DFT results

At the r²SCAN+D3(BJ)-ATM level, C6H4S4 [P21/c] shows a volume of 13.7 Å³ per atom. In the lab, it shows a volume of 13.96 Å³/atom (150 K, diffraction).